First-principles data

When rhombohedral F4KLu (No. 166) is calculated with PET-MAD-S 1.6 (machine-learned potential), the bulk modulus B_0 is 59 GPa. When Pb3S2Se (I4/mmm) (+2.4% biaxial strain in the (001) plane) is calculated with SevenNet-l3i5 (machine-learned potential), the E_strain is 11.21 meV atom⁻¹ and the half-trace of the in-plane stress tensor (compression negative) is 2.518 GPa. We ran PBE+SOC on monoclinic ordered In0.5Ga0.5Se0.5Te0.5 (No. 8) and found that its DOS within ~0.4 eV of E_F is 0.397 states/eV per atom. When tetragonal GaInNSb (No. 123) is calculated with LDA, the lowest zone-center optical phonon frequency (negative if imaginary) is -337.2 cm⁻¹. We ran PBE+rVV10L on FeSeS (Pmn21) (+2.4% biaxial strain in the (100) plane) (remark: without LO-TO splitting) and found that its highest optical phonon frequency at Γ is 361 cm⁻¹. When rhombohedral ordered In0.5Ga0.5P0.5As0.5 (No. 160) (biaxially strained by -1% in the (0001) plane) is calculated with PBEsol, the calculated band gap E_g is 0.00 eV. We ran PET-OMat-S (machine-learned potential) on Ga4AlN2Sb3 (R3m) and found that its enthalpy of formation is 0.19 eV atom⁻¹. When fcc Mo is calculated with PBEsol, the mass density is 10.25 g/cm3, the mean nearest-neighbour distance is 2.802 Å, the lattice parameter a is 3.962 Å and the minimum distance from Mo to any other atom is 2.802 Å. Measurements on Mo (bcc, Im-3m) find a density of 10.2 g/cm³ (298 K). When monoclinic B7InN6P2 (No. 8) (under 1.5 GPa) is calculated with PBE+D3(BJ), the volume is 10.5 Å³ per atom. When tetragonal Na4O4Ru (No. 87) is calculated with SevenNet-0 (machine-learned potential), the lowest zone-center optical phonon frequency (negative if imaginary) is 85.02 cm⁻¹. We ran PBEsol on rhombohedral ordered In0.5GaAl0.5O3 (No. 146) (+1.5% [0001] uniaxial strain) and found that its lattice parameter a is 5.049 Å, its unit-cell edge length c is 13.78 Å, its mass density is 6.178 g/cm3, its mean nearest-neighbour distance is 1.934 Å, its shortest Ga nearest-neighbour distance is 1.946 Å and its longest Ga–neighbour distance in the first coordination sphere is 2.116 Å. We ran PBEsol on YSc4N5 (C2/m) and found that its volume is 11.8 Å³ per atom. We ran PBEsol on trigonal C4V3Zr3 (No. 156) and found that its enthalpy of formation is -0.46 eV atom⁻¹. When YAlN2 (C2/m) is calculated with r2SCAN, the mass density is 4.815 g/cm3, the mean nearest-neighbour distance is 2.029 Å, the lattice parameter a is 16.84 Å, the unit cell dimension b is 3.219 Å, the unit-cell edge length c is 5.668 Å and the β (conventional cell) is 104.2 °. When trigonal ordered WS1.5Se0.5 (No. 156) is calculated with vdW-DF-C09, the volume is 18.1 Å³ per atom. When monoclinic O6TiY3 (No. 8) is calculated with MACE-MPA-0 (machine-learned potential), the bulk modulus B_0 is 127 GPa. When trigonal Al2C2Cr3Ti (No. 156) (+2.4% axial strain along [11-20] at fixed cross-section) is calculated with PBEsol, the mean nearest-neighbour distance is 2.139 Å, the shortest Al nearest-neighbour distance is 2.652 Å and the longest Al–neighbour distance in the first coordination sphere is 2.934 Å. When rhombohedral ordered In0.4Al0.6N (No. 160) is calculated with PET-MAD-S 1.6+D3(BJ) (machine-learned potential), the volume is 12.3 Å³ per atom. When hexagonal Fe3GeZr2 (No. 194) (ISPIN = 1) is calculated with PBE, the volume is 14.4 Å³ per atom. When orthorhombic Fe6MnPt (No. 65) (under 1.5 GPa) is calculated with PET-OMat-S (machine-learned potential), the volume is 12.0 Å³ per atom. When cubic CdHgSb (No. 216) (using the AgCdSb cell parameters) is calculated with PBEsol, the mean nearest-neighbour distance is 2.831 Å and the ⟨d⟩ from the Hg site to its 8 NNs is 2.831 Å. When tetragonal PtSiZr (No. 93) is calculated with LDA, the calculated band gap E_g is 0.00 eV. We ran AM05 on Pb2ZnS2Se (Cm) (on the lattice of Pb2SnS2Se) and found that its calculated band gap E_g is 0.71 eV. When hexagonal MoSeTe (No. 187) is calculated with SevenNet-0+D3(BJ) (machine-learned potential) (remark: without LO-TO splitting), the highest optical phonon frequency at Γ is 337 cm⁻¹. We ran MACE-MPA-0 (machine-learned potential) on monoclinic ordered Ga0.5Al0.5Sb (No. 8) (sheared by +1.12% between the [100] and [010] axes) and found that its E_strain is 0.227 meV atom⁻¹ and its shear stress τ is 0.271 GPa. When B2 MnNi (No. 221) is calculated with PBE, the DOS within ~0.4 eV of E_F is 0.895 states/eV per atom and the largest atomic spin magnetic moment is 3.145 μ_B. We ran PET-OMat-S (machine-learned potential) on triclinic ordered Sn0.125Ge0.125Si0.75 (No. 1) (P1 configuration, 56% heteroatomic pairs) and found that its volume is 22.5 Å³ per atom. When tetragonal AlF4Tl (No. 123) (+3% [001] uniaxial strain) is calculated with HSE06@PBE, the calculated minimum vertical band gap is 5.450 eV. We ran PBEsol on monoclinic O2Zr (-0.75% [010] uniaxial strain) and found that its volume is 11.6 Å³ per atom. In experiments on unstrained O2Zr (P21/c), the volume is 11.88 Å³/atom (diffraction). We ran LDA on HfCoNiSi2 (I-4m2) (-1.5% biaxial strain in the (100) plane) and found that its net magnetic moment μ is 0.00 μB/atom. We ran revTPSS on rhombohedral CNNbTi (No. 160) and found that its volume is 10.4 Å³ per atom. We ran rVV10 on trigonal Bi3GeS7Sb (No. 156) (remark: without LO-TO splitting) and found that its highest optical phonon frequency at Γ is 259 cm⁻¹.